Computed values

At the DFT (PBEsol) level, the (11-20) surface of TiHfCN [R3m] (7.8 Å film) shows an avg. NN distance r_NN of 2.087 angstrom, a film thickness measured between the outermost atomic centers of 6.269 angstrom and a smallest interatomic separation of 1.993 angstrom.
At the MACE-MPA-0 (machine-learned potential) level, NbTaLiNaO₆ [R3, No. 146] shows a mean atomic volume of 11.8 Å^3/atom.
At the DFT (PBEsol) level, substitutional boron on the carbon site (B_C) (site 2 of 2) in Nb₄C₃ [R3̄m, No. 166] (1 in 12) shows a ΔE_sub of 0.39 eV.
At the DFT (PBEsol) level, Sc4AlN5 [C2/m] shows an E_f of -1.89 eV/atom.
According to DFT (PBEsol), the (111) surface of cuprite (cuprous oxide) (9.8 Å film) has a surface energy of 0.92 J/m².
According to DFT (PBEsol), the (112̄0) surface of B₂CS [R3m, No. 160] (5.8 Å film) has a valence band maximum below the vacuum level of 4.70 eV.
According to DFT (LDA), the (11-20) surface of RbSbF6 [R-3] (3.9 Å film) has a conduction band minimum below the vacuum level of 4.34 eV.
According to DFT (r2SCAN), WMoNa₄O₈ [F4̄3m, No. 216] has a static dielectric constant of 5.8.
At the DFT (PBEsol) level, NiPtTi₂Ge₂ [R3m, No. 160] shows an average electron effective mass of 2.35 m0.
At the PBE0@PBE level, the (010) surface of anti-PbCl2-type rubidium sulfide (10.1 Å film) shows a conduction band minimum below the vacuum level of 0.85 eV.
According to DFT (r2SCAN), Sn₂SeS₃ [P1, No. 1] has a mean atomic volume of 29.8 Å^3/atom.
At the PBE0@PBE level, AlHfN2F [P-6m2] shows a computed band gap of 3.89 eV.
According to vdW-DF-cx, the (112̄0) surface of InNi₄Sb [P6̄m2, No. 187] (8.4 Å film) has an electronic density of states near the Fermi level (within about 0.2 eV) of 0.714 states/eV per atom.
At the DFT (PBEsol) level, Ca substituting for K in KLaF4 [Pmn21] (1 in 4) shows a length of lattice vector a of 3.829 angstrom, a length of lattice vector b of 6.649 angstrom, a lattice constant c of 7.370 angstrom, a mean dopant–neighbour distance over the 5 closest atoms of 2.263 angstrom and a volume change per atom of -2.672 %.
According to PBE+D3(BJ), a sheet of PbSiAs2 [R3m] (1 layer) has a cleavage energy E_cl of 0.26 J/m².
In experiments on Ta2O5 (Pmmm), the volume is 12.73 Å³/atom (diffraction). At the MACE-MPA-0 (machine-learned potential) level, Ta2O5 [Pbam] shows a mean atomic volume of 17.4 Å^3/atom.